First-principles data

* ordered Sc0.5Al0.5N (P-4m2): GGA-PBEsol lowest optical phonon at the zone centre (negative if imaginary) 268.6 cm⁻¹, mean electronic relative permittivity 5.971, long-wavelength refractive index (mean over directions) 2.444, birefringence (extraordinary less ordinary index) 0.037
* hexagonal diamond silicon (P6_3/mmc), biaxially strained by +2% in the (0001) plane: GGA-PBE volume 21.1 Å³ per atom [lab value: unstrained Si (Fd-3m): volume 20.02 Å³/atom (diffraction)]
* epsilon-zirconium dihydride (I4/mmm), at 5 GPa: GGA-PBEsol (remark: doubtful) shear modulus (Hill average) 38.36 GPa, Young's modulus (Hill average) 106.6 GPa, elastic constant C44 40.08 GPa, Poisson's ratio (Hill average) 0.389, longitudinal speed of sound in a polycrystal 5.944 km/s, transverse speed of sound in a polycrystal 2.533 km/s
* WC-type tantalum carbide: GGA-PBEsol density of states within about 0.2 eV of the Fermi level 0.806 states/eV per atom, mean Fermi velocity 3.764 10⁵ m/s, Drude plasma energy (mean over directions) 5.570 eV, Drude plasma energy (in the basal plane) 5.976 eV, Drude plasma energy (along c) 4.655 eV, resistivity times mean free path, ρλ (mean over directions) 6.863 10⁻¹⁶ Ω m² [lab value: TaC (Fm-3m): plasma energy 7.9 eV (fit to optical phase data)]
* rock-salt strontium oxide: rigid-ion Morse (force field) volume 17.0 Å³ per atom [lab value: volume 17.18 Å³/atom (diffraction)]
* ZnSe (zinc selenide): WC (remark: doubtful: it includes the strain energy of another functional's geometry) energy relative to the wurtzite structure -4.36 meV/atom
* W2Al3 (I4/mmm): r²SCAN elastic constant C33 310.9 GPa, elastic constant C44 107.7 GPa, Drude plasma energy (mean over directions) 4.350 eV, Drude plasma energy (in the basal plane) 4.670 eV, Drude plasma energy (along c) 3.626 eV, resistivity times mean free path, ρλ (mean over directions) 13.46 10⁻¹⁶ Ω m²
* HgAl2Te4 (I-4): PET-OMAD-S (machine-learned potential) (remark: without LO-TO splitting) highest zone-center phonon frequency 330 cm⁻¹
* Li2CN2 (lithium cyanamide) (I4/mmm): GW (G₀W₀@PBE) calculated smallest direct gap 5.914 eV
* rock-salt lanthanum monotelluride (Fm-3m): GGA-PBEsol volume 32.6 Å³ per atom [lab value: volume 33.32 Å³/atom (diffraction)]
* TiMo2Pt (P42/mmc): PET-MAD-S 1.6 (machine-learned potential) lowest optical phonon at the zone centre (negative if imaginary) 56.84 cm⁻¹
* ordered Hf0.5Ti0.5N (R3m): GGA-PBE formation energy -1.44 eV per atom
* cubic cadmium selenide (F-43m), biaxially strained by -0.5% in the (001) plane: PBEsol on HSE06 bands + spin-orbit coupling electron mobility at 300 K (mean over directions) 759.9 cm²/(V s), electron mobility at 300 K (in the strained plane, on average) 760.4 cm²/(V s), electron mobility at 300 K (normal to the strained plane) 758.9 cm²/(V s), hole mobility at 300 K (mean over directions) 51.70 cm²/(V s), hole mobility at 300 K (in the strained plane, on average) 53.46 cm²/(V s), hole mobility at 300 K (normal to the strained plane) 48.16 cm²/(V s) [lab value: unstrained CdSe (zincblende, F-43m): hole mobility 10 cm²/(V s) (intrinsic); unstrained CdSe (β, F-43m): electron mobility 500 cm²/(V s) (single crystal, 300 K, largest measured, nearly pure)]
* Al3P2N (Cmc2_1): PET-OMat-S (machine-learned potential) longitudinal speed of sound in a polycrystal 8.422 km/s, transverse speed of sound in a polycrystal 4.739 km/s, elastic Debye temperature 615.1 K
* Hf2TiNbN4 (I-4m2): GGA-PBE volume 11.0 Å³ per atom
* rock-salt zirconium nitride (Fm-3m): GGA-PBEsol lattice constant a 4.552 Å, density 7.409 g/cm³, mean distance to the nearest neighbour 2.276 Å, mean distance from Zr to its 6 nearest neighbours 2.276 Å [lab value: a = 4.567 Å (NaCl type), density 7.3 g/cm³ (cubic, 293 K)]